Computed values

Cd2HfZrN4 (P2/m), on the lattice of Mg2HfZrN4 / GGA-PBEsol (remark: doubtful) / harmonic average of the effective mass of holes over crystal directions: 0.578 m_0
rhombohedral InCd2SbO6 (R3), using the Mg2InSbO6 cell parameters / PBEsol+D3(BJ) / calculated energy gap: 1.2 eV
monoclinic intermetallic Fe2Pt (C2/m) / PBEsol+DMFT / calculated energy gap: 0.0 eV
hexagonal intermetallic Pd2Ga3 (P63/mmc), using the Pd2Sn3 cell parameters / r²SCAN (remark: doubtful) / D(E) averaged from about 0.2 eV below to about 0.2 eV above EF: 0.469 states/eV per atom
hexagonal platinum silicide (Pt2Si) (P63/mmc) / GGA-PBEsol / atomic volume: 15 Å3/atom; vs measured: Pt2Si (I4/mmm): volume 15.49 Å³/atom (diffraction)
Li2Al2SeTe3 (C2) / SevenNet-0 (machine-learned potential) / lowest zone-centre optic mode frequency (negative when imaginary): 50.47 1/cm
tetragonal In2MgSiN4 (I-42m), +0.8% (001) biaxial strain / MS0 / harmonic average of the effective mass of holes over crystal directions: 0.985 m_0
C14 TiCr2 (P63/mmc), -2% biaxial strain in the (0001) plane / GGA-PBEsol / atomic volume: 13 Å3/atom; vs measured: unstrained TiCr2 (P63/mmc): volume 14.05 Å³/atom (diffraction)